First-principles data

crystal	space group	case	lab value	theory	volume per atom [Å^3/atom]
trigonal CsNa2ScP2O8	P-3m1	-	-	DFT (PBEsol)	14
AgCoP	F-43m	-	-	rev-vdW-DF2	15
V2MoRh	Fm-3m	-	-	HSE06 hybrid DFT	14
TlClBr2	P1	-	-	HSE06+D3(BJ)	30
trigonal Si7Ge9	P3m1	[0001] axis strained uniaxially by +0.8%	-	PET-OMat-S (machine-learned potential)	22
tetragonal Mg4RhNi	I422	-	-	optB86b-vdW	18
TiNbN	P4/nmm	-	-	r2SCAN meta-GGA	13
tetragonal BaAl2Cd2	I4/mmm	-	-	TM	25
Cd3Sn3Se5Te	P3m1	-	-	PET-MAD-S 1.6 (machine-learned potential)	34
trigonal Ta2WSiC4	P3m1	+0.8% biaxial strain parallel to (0001)	-	HSEsol	13
orthorhombic AgIn2Sn2	Fmm2	-	-	SOGGA	23
orthorhombic MgCd4SeTe4	Imm2	-	-	HSE06 hybrid DFT	34
tetragonal CsNa4CuO2Se	P4/mmm	-	-	DFT (PBEsol)	23
rhombohedral ScZn3InO6	R3m	external pressure of 4 GPa	-	MACE-MPA-0 (machine-learned potential)	13
Hf2TiGeC4	P3m1	-	-	DFT (PBEsol)	14
monoclinic InZn	C2/m	-	-	DFT (PBEsol)	20
tetragonal TaPt6Al	P4/mmm	-	-	r2SCAN meta-GGA	15
wurtzite InSb	-	-1.5% biaxial strain parallel to (0001)	unstrained InSb (F-43m): volume = 34.12 Å³/atom (diffraction)	DFT (PBEsol)	34
tetragonal ZrTiSi	I4/mmm	-	-	HSE03	17
Ba2TlIO6	R-3	-	-	MS-PBEl	18
C40 CrSi2	-	external pressure of 10 GPa	CrSi2 (P6422) at ambient pressure: volume = 12.02 Å³/atom (diffraction)	r2SCAN meta-GGA	11
cubic Ra2CdSeO6	Fm-3m	-	-	DFT (PBEsol)	14
monoclinic W2OF8	C2/m	-	-	r2SCAN+rVV10	15
PdO2	P-3m1	-	-	LDA+U	11